{"formula": "cubic CsCdCl3", "xc": "PW91", "bulk modulus [GPa]": 30}
{"formula": "tetragonal Ba3SnHf2O9", "sg": "P4/mmm", "xc": "DFT-r2SCAN", "bulk modulus [GPa]": 167}
{"formula": "orthorhombic Hf2WMoO8", "sg": "Cmmm", "xc": "PET-OMat-S (machine-learned potential)", "bulk modulus [GPa]": 208}
{"formula": "rhombohedral K5Cl4I", "sg": "R-3m", "xc": "vdW-DF-cx", "bulk modulus [GPa]": 16}
{"formula": "hexagonal SrCaO2", "sg": "P-6m2", "xc": "MACE-MPA-0 (machine-learned potential)", "bulk modulus [GPa]": 95}
{"formula": "B1 ZrN", "xc": "DFT-PBEsol", "bulk modulus [GPa]": 272, "experiment": "bulk modulus 248 GPa"}
{"formula": "rhombohedral MgCO3", "sg": "R-3c", "case": "on the lattice of MgSiO3", "xc": "MACE-MPA-0 (machine-learned potential)", "bulk modulus [GPa]": 184, "experiment": "MgCO3 (magnesite, R-3c): bulk modulus 103 GPa (powder, K0' = 4, high-pressure X-ray diffraction)"}
{"formula": "cubic HfCoSi", "sg": "F-43m", "xc": "SevenNet-l3i5 (machine-learned potential)", "bulk modulus [GPa]": 132}
{"formula": "Ti4NbN5", "sg": "C2/m", "xc": "GFN1-xTB (tight binding)", "bulk modulus [GPa]": 237}
{"formula": "ErCoMnSi2", "sg": "I-4m2", "xc": "SevenNet-0 (machine-learned potential)", "remark": "not the ground state", "bulk modulus [GPa]": 136}
{"formula": "tetragonal Li5Cl4Br", "sg": "I4/mmm", "xc": "DFT-PBEsol", "bulk modulus [GPa]": 33}
{"formula": "Pt2Zn3", "sg": "P63/mmc", "case": "on the lattice of Pt2Sn3", "xc": "PET-OMat-S (machine-learned potential)", "bulk modulus [GPa]": 23}
{"formula": "rhombohedral AlNb2Mo3Co7", "sg": "R3m", "xc": "SevenNet-l3i5 (machine-learned potential)", "bulk modulus [GPa]": 248}
{"formula": "orthorhombic TaW3", "sg": "Ama2", "xc": "PET-OMat-S (machine-learned potential)", "bulk modulus [GPa]": 257}
{"formula": "orthorhombic SnO", "sg": "Pmn21", "xc": "DFT (LDA)", "bulk modulus [GPa]": 25, "experiment": "SnO (P4/nmm): bulk modulus 35 GPa"}
{"formula": "rock-salt HfC", "sg": "Fm-3m", "xc": "DFT (LDA)", "bulk modulus [GPa]": 268, "experiment": "bulk modulus 241 GPa (298 K)"}
{"formula": "rock-salt AlP", "sg": "Fm-3m", "xc": "PBE+D3(BJ)", "bulk modulus [GPa]": 110, "experiment": "AlP (F-43m): bulk modulus 95 GPa"}
{"formula": "rhombohedral ScInN2", "sg": "R-3m", "xc": "DFT-PBE", "bulk modulus [GPa]": 179}
{"formula": "wurtzite GaN", "sg": "P63mc", "xc": "PW91", "bulk modulus [GPa]": 185, "experiment": "bulk modulus 210 GPa (isotropic average of measured elastic constants)"}
{"formula": "CdZnSe2", "sg": "P3m1", "xc": "DFT-PBEsol", "bulk modulus [GPa]": 57}
{"formula": "orthorhombic TiRuIr2O8", "sg": "Pmmm", "xc": "MACE-MPA-0 (machine-learned potential)", "bulk modulus [GPa]": 223}
{"formula": "rock-salt GeS", "sg": "Fm-3m", "xc": "SevenNet-0 (machine-learned potential)", "bulk modulus [GPa]": 55, "experiment": "GeS (alpha-SnS type, Pnma): bulk modulus 40.7 GPa"}
{"formula": "ε-Ti2N", "sg": "P42/mnm", "xc": "DFT-r2SCAN", "bulk modulus [GPa]": 217}
{"formula": "orthorhombic NaLiAl2Se4", "sg": "C2221", "xc": "MACE-MPA-0 (machine-learned potential)", "bulk modulus [GPa]": 28}